DFT results

crystal, space group, case, measured, theory, remark, result
Ti5AlMo3Ni3, Cmm2, -, -, EAM (force field), -, atomic volume 15.5 Å3/atom
monoclinic LaTaO4 (lanthanum tantalate), #15, -, -, SevenNet-l3i5 (machine-learned potential), -, heat of formation -3.26 eV/atom
hexagonal RbCsSc2Se4, #187, -, -, evGW@r²SCAN, -, calculated E_gap 3.46 eV
tetragonal NbWRu6Si4, #139, +1% axial strain in the [001] direction, -, HISS, -, D(E) averaged from about 0.4 eV below to about 0.4 eV above E_F 0.319 states/eV per atom
tetragonal LiO (lithium peroxide), #136, +1.6% axial strain in the [100] direction, "unstrained LiO (P63/mmc): highest zone-centre phonon 790 cm⁻¹ (powder, Raman)", PET-OMat-S (machine-learned potential), without LO-TO splitting, highest phonon wavenumber at q = 0 (without LO–TO splitting) 842 cm⁻¹
ZnGaAlS3O, P1, -, -, SevenNet-0 (machine-learned potential), -, atomic volume 19.4 Å3/atom
monoclinic AgCNS, -, under an applied pressure of 16 GPa, "AgCNS (C2/c): band gap 3.4 eV (powder, nanostructure, diffuse reflectance)", HLE17, -, calculated E_gap 2.48 eV
orthorhombic Ba2Br5, #72, under biaxial strain of -1.5% in the (001) plane, -, r²SCAN+SOC, doubtful, D(E) averaged from about 0.4 eV below to about 0.4 eV above E_F 0.236 states/eV per atom
rhombohedral HfSeH2, #166, -, -, optB88-vdW, -, orientationally averaged effective hole mass (harmonic average) 0.598 m_0; arithmetic mean of the Voigt and Reuss shear moduli 28.75 GPa; aggregate Young's modulus Y (VRH) 73.96 GPa; single-crystal elastic constant C11 191.0 GPa; single-crystal elastic constant C12 72.57 GPa
TiSi2-type titanium digermanide, -, -1.5% axial strain in the [001] direction, -, DFT (LDA), without LO-TO splitting, highest phonon wavenumber at q = 0 (without LO–TO splitting) 341 cm⁻¹
tetragonal CrRh4CuGa2, #123, under an applied pressure of 5 GPa, -, DFT-PBEsol, -, atomic volume 12.8 Å3/atom
monoclinic BaAg2SnS2Se2, #5, under biaxial strain of -1% in the (001) plane, -, DFT-PBEsol, without LO-TO splitting, highest phonon wavenumber at q = 0 (without LO–TO splitting) 333 cm⁻¹
AlB2-type titanium diboride, #191, under biaxial strain of +1.2% in the (10-10) plane, -, DFT-PBEsol, -, frequency of the lowest Γ-point optical mode (negative values denote imaginary frequencies) 501.5 cm⁻¹
orthorhombic CaAl2Te4, #66, -, -, PET-OMat-S (machine-learned potential), -, atomic volume 32.5 Å3/atom
cubic Co3Pt, #221, -, a = 3.664 Å, DFT-r2SCAN, -, volumetric mass density 12.66 g/cm³; mean distance to the closest neighbouring atom 2.583 angstrom; a 3.653 angstrom; average Co-site bond length (12 nearest neighbors) 2.583 angstrom
Li2HgSiS2Se2, Fmm2, -, -, DFT-PBEsol, -, electron effective mass m* 0.20 m_0
monoclinic Ge3O4, #14, "[001] axis strained by +1.5%, remaining dimensions unchanged", -, rVV10, without LO-TO splitting, highest phonon wavenumber at q = 0 (without LO–TO splitting) 700 cm⁻¹
tetragonal DyIrSi3, #107, -, -, PET-OMat-S (machine-learned potential), -, atomic volume 17.2 Å3/atom
monoclinic Sc4BiTe4, #12, -, -, DFT-r2SCAN, without LO-TO splitting, highest phonon wavenumber at q = 0 (without LO–TO splitting) 222 cm⁻¹
rhombohedral SnZrBr6, #148, -, -, DFT-PBEsol, -, calculated E_gap 1.56 eV
zinc blende indium antimonide, -, under biaxial strain of +3% in the (111) plane, -, vdW-DF3-opt1, -, E_strain 14.82 meV per atom; mean biaxial stress (tension positive) 2.256 GPa
Sn5SSe2Te2, I4mm, -, -, DFT-r2SCAN, doubtful: the gap is so narrow that the bands may be inverted, electron effective mass m* 0.17 m_0
tetragonal Ti2HfGa5, #107, -, -, DFT-PBEsol, -, volumetric mass density 8.058 g/cm³; mean distance to the closest neighbouring atom 2.674 angstrom; a 6.068 angstrom; unit-cell parameter c 6.971 angstrom; average Ti-site bond length (14 nearest neighbors) 2.961 angstrom
cubic AlSb (aluminum antimonide), #216, -, band gap 1.6 eV (300 K), DFT-HSE06, -, calculated E_gap 1.78 eV
monoclinic hafnium oxide, #14, -, "formation enthalpy -1140 kJ/mol (monoclinic, 298 K)", DFT (LDA), "doubtful: the pseudopotential, basis or grid may have caused an error", heat of formation -4.02 eV/atom
orthorhombic CaCdZn3Se5, #44, -, -, optPBE-vdW, -, orientationally averaged effective hole mass (harmonic average) 0.791 m_0
tetragonal ordered W0.375Mo0.625, #115, -, -, AM05, "doubtful: the average over energy may be far from the value at the Fermi level itself, and can even change the other way", D(E) averaged from about 0.2 eV below to about 0.2 eV above E_F 0.568 states/eV per atom
CuMnAs, P4/nmm, -, "CuMnAs (tetragonal Cu2Sb type, P4/nmm): ordered moment 3.6 μB (film, for Mn, 300 K, neutron diffraction)", PBEsol+SOC, not the ground state, D(E) averaged from about 0.2 eV below to about 0.2 eV above E_F 0.644 states/eV per atom; maximum local spin moment 2.784 μB; maximum magnitude of the site-projected orbital moment 0.015 μB
tetragonal V3Se2, #139, -, -, r²SCAN+D3(BJ), -, atomic volume 16.1 Å3/atom
monoclinic Rb2AcYS4, #10, -, -, PET-MAD-S 1.6 (machine-learned potential), -, atomic volume 30.0 Å3/atom
rhombohedral Be2Cd3Se5, #160, -, -, LAK, -, calculated E_gap 1.77 eV
ZrPb2S5Se, P3m1, -, -, HISS, -, calculated smallest direct gap 1.245 eV